Calculated properties

Compound  Symmetry  System  Theory  Remark  Result  experiment
trigonal Tm$_{3}$S$_{2}$ (thulium sulfide)  P-3m1  -  r2SCAN meta-GGA  -  formation enthalpy -1.74 eV/atom  -
orthorhombic MgMnB$_{24}$C$_{4}$  Imm2  (010) facet  r2SCAN meta-GGA  may be polar  specific surface energy 2.38 J/m^2  -
cubic zirconium pyrovanadate  Pa-3  -  r2SCAN meta-GGA  -  highest Γ-point phonon frequency without LO–TO splitting 1046 1/cm; frequency of the most intense Raman mode in the 120–400 cm⁻¹ range 377 1/cm; Raman efficiency of the most intense line between 120 and 400 cm⁻¹ 140.9 10⁻⁹ per cm and steradian; peak area of the strongest Raman mode in the 120–400 cm⁻¹ region normalized to the area of the entire spectrum 8 %; differential Raman cross-section per unit volume summed over all non-LO lines between 120 and 400 cm⁻¹ 397.1 10⁻⁹ per cm and steradian  highest zone-centre phonon 1023 cm⁻¹ (powder, 295 K, Raman)
monoclinic AgAuGeSe$_{3}$  Cc  -  r2SCAN meta-GGA  -  mass density 6.60 g/cm3; energy above the lowest-energy combination of other phases 4 meV per atom; cohesive energy 3.18 eV/atom  -